Computed values

We ran MACE-MPA-0 (machine-learned potential) on Sc2NiSb (Amm2, #38) (remark: without LO-TO splitting) and found that its ω_max(Γ) is 210 cm⁻¹.

We ran PBEsol on Ca2Rh3Cu2B4 (Fmmm, #69) (remark: without LO-TO splitting) and found that its ω_max(Γ) is 670 cm⁻¹.

When LaYMo2N6 (Pm, #6) ([001] axis strained uniaxially by +1.2%) is calculated with PBEsol (remark: without LO-TO splitting), the ω_max(Γ) is 928 cm⁻¹.

When Ta4Ge3Sn (Pm, #6) is calculated with HSE06 (remark: without LO-TO splitting), the ω_max(Γ) is 238 cm⁻¹.

When Ba4SiGeO8 (Pmn21, #31) (under 16 GPa pressure) is calculated with HSE06 (remark: without LO-TO splitting), the ω_max(Γ) is 992 cm⁻¹.

When Ti2Rh (I4/mmm, #139) is calculated with SG4 (remark: without LO-TO splitting), the ω_max(Γ) is 349 cm⁻¹.

When Cu2ZrAs2 (P-3m1) is calculated with r²SCAN (remark: without LO-TO splitting), the ω_max(Γ) is 231 cm⁻¹.

When cubic lutetium dihydride (+3% [001]/[110] shear strain) is calculated with r²SCAN (remark: without LO-TO splitting), the ω_max(Γ) is 1231 cm⁻¹. When unstrained LuH2 (Fm-3m) is measured, the highest zone-centre phonon is 1200 cm⁻¹ (powder, Raman spectroscopy).

When SrCaAu2Sn2 (P-3m1, #164) is calculated with SevenNet-0 (machine-learned potential) (remark: without LO-TO splitting), the ω_max(Γ) is 159 cm⁻¹.

When BaSr3Zn2 (P4mm, #99) ([001] axis strained uniaxially by +2%) is calculated with r²SCAN (remark: without LO-TO splitting), the ω_max(Γ) is 111 cm⁻¹.

We ran HSE06 on Ga2Al2N3Sb (Cmm2, #35) (remark: without LO-TO splitting) and found that its ω_max(Γ) is 541 cm⁻¹.

When HfPtPdCu (I-4m2, #119) (+1.6% isotropic strain within the (001) plane) is calculated with HSE06 (remark: without LO-TO splitting), the ω_max(Γ) is 172 cm⁻¹.

We ran optB88-vdW on NiPtAl2 (P4/mmm) (remark: without LO-TO splitting) and found that its ω_max(Γ) is 322 cm⁻¹.

When BaAg2SnTe4 (I222, #23) is calculated with SevenNet-0 (machine-learned potential) (remark: without LO-TO splitting), the ω_max(Γ) is 150 cm⁻¹.

We ran GFN1-xTB (tight binding) on Al4P3As (P-4m2) (remark: without LO-TO splitting) and found that its ω_max(Γ) is 420 cm⁻¹.

We ran MACE-MPA-0 (machine-learned potential) on HfSn3S5Se3 (R3m, #160) (remark: without LO-TO splitting) and found that its ω_max(Γ) is 305 cm⁻¹.

We ran rVV10 on ZrHf2SSe5 (P3m1, #156) (remark: without LO-TO splitting) and found that its ω_max(Γ) is 300 cm⁻¹.

When Al2SiSe (I-42d, #122) is calculated with PET-OMAD-S (machine-learned potential) (remark: without LO-TO splitting), the ω_max(Γ) is 477 cm⁻¹.

We ran PBEsol on Ga5PAs4 (I-4m2, #119) (at the lattice parameters of In5PAs4) (remark: without LO-TO splitting) and found that its ω_max(Γ) is 270 cm⁻¹.

When ScYPt2 (Amm2) is calculated with PBEsol (remark: without LO-TO splitting), the ω_max(Γ) is 198 cm⁻¹.

When Sr2Fe2OSe2F2 (I4/mmm, #139) (under 4 GPa pressure) is calculated with r²SCAN (remark: without LO-TO splitting), the ω_max(Γ) is 488 cm⁻¹.

We ran r²SCAN on WPdPt (Cmcm) (+2.4% biaxial strain in the (100) plane) (remark: without LO-TO splitting) and found that its ω_max(Γ) is 208 cm⁻¹.

We ran r²SCAN on Cd2SeTe (I-42d, #122) (under 1 GPa pressure) (remark: without LO-TO splitting) and found that its ω_max(Γ) is 186 cm⁻¹.

When MgHg3SeTe3 (R3m, #160) (+1.6% isotropic strain within the (0001) plane) is calculated with LDA (remark: without LO-TO splitting), the ω_max(Γ) is 263 cm⁻¹.